rhombohedral RuCoNi2Al4 (R-3m, No. 166), -1.6% equibiaxial strain in (0001)
functional: PBE
lattice parameter a: 4.055 angstrom
lattice constant c: 20.45 angstrom
ρ: 6.592 g/cm3
average nearest-neighbor distance: 2.481 angstrom
min. Ru–1NN distance: 2.512 angstrom
longest Ru–neighbour distance in the first coordination sphere: 2.593 angstrom

monoclinic HfZrTi2O8 (P2, No. 3)
functional: PBEsol
remark: doubtful
conduction-band effective mass: 3.42 mₑ

half-Heusler titanium nickel stannide (F-43m, No. 216), +2.25% equibiaxial strain in (001)
functional: SevenNet-0+D3(BJ) (machine-learned potential)
elastic strain energy: 9.685 meV/atom
direction-averaged in-plane stress σip (positive for tension): 4.115 GPa

rhombohedral In2PAs (R3m, No. 160)
functional: PBE
mean atomic volume: 28.0 Å^3/atom

rhombohedral CdFe2TiO6 (R3, No. 146)
functional: PBE+U
magnetization M: 0.00 Bohr magnetons per atom

Ge4SSeTe2 (Pm)
functional: B3LYP
calculated minimum direct band gap: 1.466 eV

cubic Mg3As2 (trimagnesium diarsenide) (Pn-3m, No. 224), +2.4% (001) biaxial strain, out-of-plane dimension fixed
functional: LDA
frequency of the lowest Γ-point optical mode (negative values denote imaginary frequencies): -53.88 cm⁻¹

tetragonal Fe3Co2Ni (P4/mmm, No. 123), [001] axis strained uniaxially by +3%
functional: PBE
magnetization M: 2.03 Bohr magnetons per atom

orthorhombic MnSbO4 (C2221, No. 20)
functional: PBE+U
magnetization M: 0.67 Bohr magnetons per atom

hexagonal K6ZnS4 (P63mc, No. 186), [11-20] axis strained uniaxially by -1.5%
functional: PBEsol
average lateral strain: 0.459 %

β-trisilicon tetranitride, under +4.5% shear between [1-100] and [11-20]
functional: GFN1-xTB (tight binding)
calculated minimum direct band gap: 5.111 eV
lab value: unstrained Si3N4 (cubic spinel, Fd-3m): band gap 4.8 eV (powder, soft X-ray absorption and emission spectroscopy)

PtTl4 (Im-3m)
functional: LDA
calculated band-gap energy: 0.00 eV

tetragonal In2AlP3 (I-4m2, No. 119)
functional: PBE0@PBE
calculated minimum direct band gap: 2.676 eV

TiN (titanium(III) nitride), +3.6% equibiaxial strain in (001)
functional: MEAM (force field)
remark: without LO-TO splitting
top zone-centre optical mode: 551 cm⁻¹

monoclinic Ge3Si5C4 (Pm, No. 6), +0.8% equibiaxial strain in (100)
functional: r²SCAN
longest Si–neighbour distance in the first coordination sphere: 2.481 angstrom
lattice strain Δd/d0 of the (100) planes: -0.657 %

monoclinic HfCl4 (hafnium(IV) chloride) (P2/c, No. 13)
functional: LDA
calculated minimum direct band gap: 3.800 eV